Computed values

X2-YSO [No. 15]
functional: hybrid DFT (HSE06)
volume: 13.4 A^3/atom
experiment: volume = 13.32 Å³/atom (diffraction)

Bi2SnTe4 [R-3m]
functional: HSE06+D3
volume: 31.9 A^3/atom

TlIn5S6 [P21/m]
functional: DFT (r2SCAN)
volume: 25.7 A^3/atom

Sc6AsSe5 [No. 12]
functional: DFT (PBEsol)
volume: 19.7 A^3/atom

BaB6 (barium hexaboride) [No. 221]
functional: DFT (r2SCAN)
volume: 11.1 A^3/atom
experiment: volume = 11.11 Å³/atom (diffraction)

MgPd6Al8 [No. 148]
functional: DFT (r2SCAN)
volume: 16.1 A^3/atom

Hf8Ti24N32Cl [No. 38], no spin
functional: DFT (r2SCAN)
volume: 10.3 A^3/atom

Ag40Sb7BS32 [No. 8]
functional: r2SCANh
volume: 21.2 A^3/atom

Hg2W2O7 [No. 13]
functional: DFT (r2SCAN)
volume: 15.2 A^3/atom

Hf4CN2 [C2/c]
functional: DFT (r2SCAN)
volume: 13.6 A^3/atom

Pd3Ag2S [No. 213]
functional: DFT (r2SCAN)
volume: 16.1 A^3/atom

Zn8In7BiP8S8 [No. 160]
functional: B3LYP
volume: 24.5 A^3/atom

NaLa16Cu15Sb32 [I-42m]
functional: r2SCAN+rVV10
volume: 24.9 A^3/atom

CdCl2-type nickel(II) chloride
functional: r2SCAN+rVV10
volume: 19.6 A^3/atom
experiment: volume = 20.31 Å³/atom (diffraction)

CdZn2O3 [No. 36]
functional: DFT (r2SCAN)
volume: 13.1 A^3/atom

α-molybdenum disilicide
functional: DFT (r2SCAN)
volume: 13.4 A^3/atom
experiment: volume = 13.42 Å³/atom (diffraction)